Computed values

At the GGA-PBEsol level, LiSrBi (P4/nmm) shows a bulk elastic modulus of 32 GPa.
At the SevenNet-l3i5 (machine-learned potential) level, ordered Mg0.5Cd0.5Sc (Fm-3m) shows a heat of formation of -0.18 eV/atom.
According to HSE06, Sr2CaAl3 (P4/mmm) (lattice fixed to that of Sr2CaMg3) has a density of electronic states g(E) within roughly 0.2 eV on either side of the Fermi level of 0.625 states/eV per atom.
According to GGA-PBEsol, Ca6AgAuSn4 (I4/mmm) has a mass per unit volume of 5.477 g/cm³, a mean distance to the closest neighbouring atom of 3.206 Å, a length of lattice vector a of 4.975 Å, a c lattice constant of 24.99 Å and a mean distance d_avg of the 14 nearest atoms from the Sn site of 3.509 Å.
According to HSE06, L10 TiIr has an atomic volume of 14.8 Å^3/atom. As measured, it has a volume of 15.21 Å³/atom (diffraction).
According to PET-OMat-S (machine-learned potential), MnAlH6 (R-3) (remark: without LO-TO splitting) has a highest phonon wavenumber at q = 0 (without LO–TO splitting) of 1798 cm^-1.
At the r²SCAN level, Co4P4Se3S (R3) shows a mass per unit volume of 6.133 g/cm³, a mean distance to the closest neighbouring atom of 2.249 Å, a length of lattice vector a of 7.828 Å, a c lattice constant of 9.622 Å, an average distance between S and its 4 nearest neighbours of 2.296 Å and an average distance between Se and its 4 nearest neighbours of 2.347 Å.
According to LDA, Pb4GeS3Se2 (I4mm) (remark: without LO-TO splitting) has a highest phonon wavenumber at q = 0 (without LO–TO splitting) of 236 cm^-1.
According to GGA-PBEsol, ZrIrCuZn (I-4m2) has a C13 of 166.0 GPa, a C33 of 236.2 GPa, a C44 of 70.22 GPa, a Drude plasma energy ħω_p averaged over directions of 3.128 eV, an in-plane Drude plasma frequency of 3.291 eV and a Drude plasma energy ħω_p along the c axis of 2.774 eV.
At the optB86b-vdW level, MgAgAs-type LuNiSb (under 12 GPa) shows a calculated direct gap Eg,dir of 1.389 eV.
According to r²SCAN, C15 ZrCr2 (Fd-3m) has a length of lattice vector a of 7.109 Å, a mass per unit volume of 7.219 g/cm³, a mean distance to the closest neighbouring atom of 2.658 Å and an average distance between Zr and its 16 nearest neighbours of 2.980 Å. When it is measured, a = 7.207 Å (C15). When ZrCr2 (phase not stated) is measured, the density is 6.8 g/cm³.
According to r²SCAN, Hf6C (P-31m) has a length of lattice vector a of 5.596 Å, a c lattice constant of 5.203 Å, a mass per unit volume of 12.74 g/cm³, a mean distance to the closest neighbouring atom of 2.258 Å and a mean nearest-neighbour distance of Hf of 2.258 Å.
At the MACE-MPA-0 (machine-learned potential) level, Sc2ZnAl3 (R-3m) shows a bulk elastic modulus of 92 GPa.
According to HSE06, BaMgBiBr (R-3m) has a conduction-band effective mass of 0.20 m_0.
According to r2SCAN+D3(BJ), YSI (Pmmn) has a heat of formation of -2.27 eV/atom.
At the r²SCAN level, Ga2Al2BN5 (R3m) shows a heat of formation of -0.94 eV/atom.
According to GGA-PBEsol, Sc4PSe3 (Pm-3m) (-1% biaxial strain parallel to (111)) (remark: without LO-TO splitting) has a highest phonon wavenumber at q = 0 (without LO–TO splitting) of 300 cm^-1.
At the r²SCAN level, Nb3N2 (R-3c) shows a phonon-limited in-plane resistivity ρab at 300 K of 49.37 μΩ·cm, a c-axis electron-phonon resistivity at 300 K of 43.91 μΩ·cm, a λ of 0.715 and an electronic MFP λe (T = 300 K) of 2.923 nm.
According to vdW-DF3-opt1, WO3 (P4/nmm) (+1.5% shear strain between [001] and [110]) has a calculated VBM–CBM gap of 0.56 eV. In the lab, unstrained WO3 (P21/c) shows a band gap of 2.7 eV (indirect).
At the HSE06 level, ordered InP0.75As0.25 (P3m1) (under uniaxial strain of +2.4% in the [0001] direction, other dimensions fixed) (remark: without LO-TO splitting) shows a highest phonon wavenumber at q = 0 (without LO–TO splitting) of 324 cm^-1.
According to mBEEF, ordered K0.5Na0.5TlI2 (P2/m) has a calculated VBM–CBM gap of 3.50 eV.
At the HSE06+BSE level, ordered In0.2Ga0.2Al0.6N (Imm2) shows an index of refraction at 589 nm (excitons included) of 2.350.
At the r2SCAN+rVV10 level, V2IrRh5 (I4/mmm) shows a density of electronic states g(E) within roughly 0.4 eV on either side of the Fermi level of 0.649 states/eV per atom.
At the rMS-RPBEl level, BaNa2Y (P4/mmm) (lattice fixed to that of BaCa2Y) shows a density of electronic states g(E) within roughly 0.2 eV on either side of the Fermi level of 1.657 states/eV per atom and a Fermi velocity averaged over the Fermi surface of 2.363 10⁵ m/s.
According to GGA-PBEsol, AuGa7 (Fm-3m) has a heat of formation of -0.01 eV/atom.
At the HSE06 level, η-Ti3N2 (R-3m) shows a frequency of the lowest Γ-point optical mode (negative values denote imaginary frequencies) of 164.7 cm^-1.
At the GGA-PBEsol level, MgPb2Ge2S5 (R3m) (remark: doubtful: the gap is so narrow that the bands may be crossed or inverted) shows a calculated direct gap Eg,dir of 0.350 eV.
According to PBEsol+SOC, manganese hexafluorozirconate (R-3) has a largest local magnetic moment (spin contribution) of 4.572 μB and a largest single-atom μ_orb (magnitude) of 0.001 μB.
At the r²SCAN level, strontium pyrophosphate (C2/m) (remark: doubtful) shows a direction-averaged hole mass mh (harmonic mean) of 2.751 m_0.
At the HISS level, Zn3Al (P-6m2) (remark: doubtful) shows a Fermi velocity averaged over the Fermi surface of 11.17 10⁵ m/s.
At the PBEsol+U level, SrNiO3 (Pm-3m) shows a density of electronic states g(E) within roughly 0.4 eV on either side of the Fermi level of 0.531 states/eV per atom and a largest local magnetic moment (spin contribution) of 1.130 μB.
At the optPBE-vdW level, In4AsBi3 (R3m) shows an atomic volume of 37.9 Å^3/atom.